DFT results

| Formula | Space group | System | Method | Result | expt. |
|---|---|---|---|---|---|
| Nb3HfSi8 | C222, #21 | - | PBE | mass density 6.258 g/cc; ⟨dNN⟩ 2.579 Å; lattice parameter along the a axis 4.873 Å; lattice constant b 8.755 Å; length of lattice vector c 8.482 Å; average distance from the Nb site to its first coordination shell 2.858 Å | - |
| ordered Ba0.5Sr0.5TiO3 | P4/mmm, #123 | - | PBEsol | mass density 5.654 g/cc; ⟨dNN⟩ 2.121 Å; lattice parameter along the a axis 3.941 Å; length of lattice vector c 7.878 Å; mean distance d_avg of the 12 nearest atoms from the Sr site 2.755 Å | - |
| PbBr2 | P63mc | - | rVV10 | mass density 5.721 g/cc; ⟨dNN⟩ 3.083 Å; lattice parameter along the a axis 4.461 Å; length of lattice vector c 12.37 Å; mean distance d_avg of the 3 nearest atoms from the Br site 3.083 Å | PbBr2 (Pnma): density 6.66 g/cm³ (298 K) |
| Ru2PbBaO6 | P4/nbm, #125 | - | PBEsol | mass density 8.639 g/cc; ⟨dNN⟩ 2.110 Å; lattice parameter along the a axis 5.589 Å; length of lattice vector c 7.908 Å | - |
| spinel Sn3N4 | Fd-3m, #227 | - | PBEsol | mass density 7.400 g/cc; ⟨dNN⟩ 2.123 Å; lattice parameter along the a axis 9.045 Å; shortest distance between tin and a neighbouring atom 2.098 Å | density 7.42 g/cm³ (γ, spinel), a = 9.037 Å (powder, neutron diffraction) |
| BaGa2ZrO6 | R32 | - | PBEsol | mass density 6.650 g/cc; ⟨dNN⟩ 2.030 Å; lattice parameter along the a axis 5.480 Å; length of lattice vector c 13.37 Å; mean distance d_avg of the 3 nearest atoms from the Ba site 2.495 Å | - |
| AgPb2Sn2 | Ccc2 | - | r²SCAN | mass density 9.150 g/cc; ⟨dNN⟩ 2.941 Å; lattice parameter along the a axis 6.846 Å; mean distance d_avg of the 8 nearest atoms from the Ag site 2.966 Å | - |
| wurtzite MgTe | P63mc | - | PBEsol | mass density 3.782 g/cc; ⟨dNN⟩ 2.786 Å; lattice parameter along the a axis 4.559 Å; length of lattice vector c 7.410 Å; mean distance d_avg of the 4 nearest atoms from the Mg site 2.788 Å | density 3.86 g/cm³ (hexagonal), a = 4.52, c = 7.33 Å (wurtzite) |
| cuprite (Cu2O) | - | +3% (001) biaxial strain | PBE | mass density 5.906 g/cc; ⟨dNN⟩ 1.872 Å; minimum first-shell coordination distance d_min of Cu 1.872 Å; first-shell Cu bond distance (max.) 1.872 Å; out-of-plane strain ε⊥ for the (001) orientation -5.175 % | unstrained Cu2O (cubic, Pn-3m): density 6 g/cm³ (298 K) |
| WO3 | P-421m, #113 | under 8 GPa | r²SCAN | mass density 7.146 g/cc; ⟨dNN⟩ 1.793 Å; shortest distance between tungsten and a neighbouring atom 1.773 Å | WO3 (P21/c) at ambient pressure: density 7.16 g/cm³ |
| NiPdIrSi6 | Imm2, #44 | - | r²SCAN | mass density 6.636 g/cc; ⟨dNN⟩ 2.365 Å; lattice parameter along the a axis 3.945 Å; lattice constant b 5.607 Å; length of lattice vector c 11.90 Å; mean distance d_avg of the 8 nearest atoms from the Ir site 2.459 Å | - |
| BiBPAs | R3m, #160 | - | PBEsol | mass density 6.483 g/cc; ⟨dNN⟩ 2.164 Å; lattice parameter along the a axis 3.548 Å; length of lattice vector c 22.95 Å; mean distance d_avg of the 4 nearest atoms from the Bi site 2.835 Å | - |